First-principles data

## Sn<sub>3</sub>Ce (Pm-3m, no. 221)
BEEF-vdW results
Ce spin moment: 1.00 Bohr magnetons

## CrB-type YSi
PBEsol results
atomic volume: 21.1 Å3/atom

## triclinic MoZnO<sub>4</sub>
r2SCAN+D4 results
E<sub>form</sub>: -2.00 eV/atom
measured: formation enthalpy -1139.7 kJ/mol

## NbS<sub>2</sub>Cl<sub>2</sub> (C2/m, no. 12)
B3LYP results
remark: it relaxed far from the starting structure
theoretical direct band gap: 3.08 eV

## sulvanite VCu<sub>3</sub>S<sub>4</sub> (P-43m, no. 215)
HSEsol results
remark: the highest polar mode's
frequency of the q = 0 transverse optical mode: 473 cm^-1

## rock-salt NaCl (Fm-3m)
HSE06 results
lattice constant a: 5.657 Å
measured: a = 5.604 Å (293 K, diffraction)

## CsCl-type CdTm (Pm-3m, no. 221)
vdW-DF-cx results
elastic modulus C<sub>33</sub>: 88.6 GPa
elastic modulus C<sub>44</sub>: 50.4 GPa
elastic modulus C<sub>66</sub>: 50.4 GPa

## rock-salt CaSe (Fm-3m)
HSE06 results
theoretical direct band gap: 4.04 eV
measured: smallest direct gap 4.9 eV (NaCl structure, 2 K, at X)

## MgIn2S4 (Imma), on the r2SCAN structure
r2SCAN0 results
theoretical band-gap energy: 2.96 eV

## Bi2CdS4 (C2/m)
revPBE+D3 results
lattice constant a: 12.905 Å
unit-cell parameter b: 3.953 Å
c lattice constant: 14.410 Å
unit-cell angle β: 117.15 degrees
measured: a = 13.12, b = 3.986, c = 14.623 Å (single crystal, 296.2 K, single-crystal X-ray diffraction, on the paper's own axes)

## Sn<sub>2</sub>ZnNa<sub>2</sub>S<sub>6</sub> (Fdd2, no. 43), at the r2SCAN+rVV10 geometry
LAK results
theoretical band-gap energy: 2.55 eV
measured: band gap 2.71 eV (orthorhombic)

## perovskite SnBaO<sub>3</sub>, single point on the r2SCAN geometry
PBEsol-1/2 results
theoretical band-gap energy: 2.81 eV
measured: band gap 2.99 eV (cubic perovskite, single crystal, 298 K, indirect, melt-grown, undoped, optical absorption)